Hf₃CN₂ [No. 164], S-for-N substitution, 1 in 8 | DFT (r2SCAN) | D(E) averaged from about 0.4 eV below to about 0.4 eV above E_F: 0.243 states/eV per atom
TiZr3SSe7 [P3m1], neutral Se vacancy (site 3 of 7), 36-atom cell | GFN1-xTB (tight binding) (remark: doubtful: it relaxed to a cell whose proportions differ from the given one's by over 8%) | D(E) averaged from about 0.4 eV below to about 0.4 eV above E_F: 0.796 states/eV per atom
tetrataenite (FeNi), Cu-for-Ni substitution, 25% Cu | DFT-PBE | D(E) averaged from about 0.4 eV below to about 0.4 eV above E_F: 0.794 states/eV per atom | spin polarization around the Fermi energy: -45.74 % | total magnetic moment per cell: 12.49 Bohr magnetons | largest atomic spin magnetic moment: 2.632 Bohr magnetons
6R-CaSi₂, As-for-Si substitution (site 1 of 2), 1 in 16 | DFT-PBEsol | D(E) averaged from about 0.4 eV below to about 0.4 eV above E_F: 0.243 states/eV per atom
Ta₂PdS₆ (tantalum palladium sulfide) [No. 12] | DFT-PBE | D(E) averaged from about 0.4 eV below to about 0.4 eV above E_F: 0.134 states/eV per atom
GaAl₅As₆ (gallium aluminum arsenide) [No. 12] | DFT-PBE | D(E) averaged from about 0.4 eV below to about 0.4 eV above E_F: 0.276 states/eV per atom
Fe₂B (iron boride) [No. 140] | DFT (r2SCAN) | D(E) averaged from about 0.4 eV below to about 0.4 eV above E_F: 0.479 states/eV per atom | spin polarization around the Fermi energy: -34.36 % | largest atomic spin magnetic moment: 2.321 Bohr magnetons; vs experimental value: ordered moment = 1.9 μB (tetragonal CuAl2-type, for Fe)
Nb₂CAl MAX phase, neutral Al-site vacancy, 32-atom cell | r2SCAN+SOC | D(E) averaged from about 0.4 eV below to about 0.4 eV above E_F: 0.429 states/eV per atom
WMo2Ge6 [C2/m], neutral Mo-on-Ge antisite (next to 5 Ge and 5 Mo), 27-atom cell | DFT (r2SCAN) | D(E) averaged from about 0.4 eV below to about 0.4 eV above E_F: 0.307 states/eV per atom
pyrite-type NiAs2 [Pa-3] | PW91 | D(E) averaged from about 0.4 eV below to about 0.4 eV above E_F: 0.307 states/eV per atom
Co [No. 225], neutral interstitial N atom, 27-atom cell | DFT-PBE | D(E) averaged from about 0.4 eV below to about 0.4 eV above E_F: 1.104 states/eV per atom | spin polarization around the Fermi energy: -54.77 % | total magnetic moment per cell: 40.25 Bohr magnetons | largest atomic spin magnetic moment: 1.721 Bohr magnetons
Zr2Rh4AlPb [R-3m] | DFT-PBEsol | D(E) averaged from about 0.4 eV below to about 0.4 eV above E_F: 0.588 states/eV per atom
RuCoAl2 [I4/mmm], Pt substituting for Ru, 25% Pt | PW91 (remark: doubtful) | D(E) averaged from about 0.4 eV below to about 0.4 eV above E_F: 0.318 states/eV per atom
ordered Mg₀.₅Zn₀.₅ [No. 38] | DFT-PBE | D(E) averaged from about 0.4 eV below to about 0.4 eV above E_F: 0.316 states/eV per atom
ordered Ta₀.₅Nb₀.₅P [No. 8], Hf-for-Nb substitution (site 1 of 3), 1 in 9 | DFT (r2SCAN) | D(E) averaged from about 0.4 eV below to about 0.4 eV above E_F: 0.212 states/eV per atom
W₃AlC₂ (tungsten aluminum carbide) [No. 194] | WC | D(E) averaged from about 0.4 eV below to about 0.4 eV above E_F: 0.625 states/eV per atom
Ti₃MoSi₄ (titanium molybdenum silicide) [No. 6], Sn-for-Si substitution (site 4 of 4), 6.25% Sn | DFT-PBEsol | D(E) averaged from about 0.4 eV below to about 0.4 eV above E_F: 0.607 states/eV per atom
YCo₂B₂ (yttrium cobalt boride) [No. 69] | DFT-PBEsol | D(E) averaged from about 0.4 eV below to about 0.4 eV above E_F: 0.382 states/eV per atom
TaHfSe₄ (tantalum hafnium selenide) [No. 187], As-for-Se substitution (next to 3 Hf), 1 in 16 | DFT-PBE | D(E) averaged from about 0.4 eV below to about 0.4 eV above E_F: 0.531 states/eV per atom
TaMoPt₄Si₆ (tantalum molybdenum platinum silicide) [No. 6], Ga-for-Si substitution (site 3 of 6), 1 in 12 | DFT-PBE | D(E) averaged from about 0.4 eV below to about 0.4 eV above E_F: 0.264 states/eV per atom
PdCu₇ intermetallic [No. 47], Cd-for-Cu substitution (site 4 of 4), 14.3% Cd | DFT-PBEsol | D(E) averaged from about 0.4 eV below to about 0.4 eV above E_F: 0.299 states/eV per atom
SnCuO₂ (tin copper oxide), atomically thin sheet | DFT-PBEsol (remark: doubtful) | D(E) averaged from about 0.4 eV below to about 0.4 eV above E_F: 0.315 states/eV per atom
IrO₂ (iridium oxide) [No. 136] | DFT-PBE | D(E) averaged from about 0.4 eV below to about 0.4 eV above E_F: 0.497 states/eV per atom | direction-averaged ω_p: 3.768 eV | in-plane Drude plasma frequency: 4.070 eV | ω_p ∥ c: 3.075 eV | directionally averaged resistivity–mean free path product: 12.16 10⁻¹⁶ Ω m² | resistivity–mean free path product in the basal plane: 10.85 10⁻¹⁶ Ω m²
Ni₂Pd₂GeSi₃ [No. 6] | DFT (r2SCAN) | D(E) averaged from about 0.4 eV below to about 0.4 eV above E_F: 0.288 states/eV per atom
ZrHfSe₂Te₂ [No. 156], Ta-for-Hf substitution, 1 in 4 | TPSS | D(E) averaged from about 0.4 eV below to about 0.4 eV above E_F: 0.305 states/eV per atom
Ir | DFT (LDA) | D(E) averaged from about 0.4 eV below to about 0.4 eV above E_F: 0.898 states/eV per atom
α-Sn [Fd-3m], neutral F interstitial, 32-atom cell | PBE+U | D(E) averaged from about 0.4 eV below to about 0.4 eV above E_F: 0.137 states/eV per atom
VMo₃S₂Te₆ [No. 25] | DFT (LDA) (remark: doubtful: the average over energy may be far from the value at the Fermi level itself, and can even change the other way) | D(E) averaged from about 0.4 eV below to about 0.4 eV above E_F: 0.342 states/eV per atom
Ga₄SeS₂Te₃ [No. 8] | PBE+D3(BJ) | D(E) averaged from about 0.4 eV below to about 0.4 eV above E_F: 0.273 states/eV per atom | ΔE_mix vs. Cm Ga₄Se₃Te₃ and Cm Ga₄S₃Te₃: 19.3 meV per atom
TaTiO4 [Cmmm] | DFT-PBEsol | D(E) averaged from about 0.4 eV below to about 0.4 eV above E_F: 0.492 states/eV per atom | spin polarization around the Fermi energy: 39.83 % | largest atomic spin magnetic moment: 0.397 Bohr magnetons
Ti3NiSi4 [Pmc21] | DFT-PBE | D(E) averaged from about 0.4 eV below to about 0.4 eV above E_F: 0.555 states/eV per atom
TaN (tantalum nitride) [No. 187], Hf-for-Ta substitution, under -2.4% of biaxial strain in the (0001) plane, 12.5% Hf | DFT-PBEsol | D(E) averaged from about 0.4 eV below to about 0.4 eV above E_F: 0.213 states/eV per atom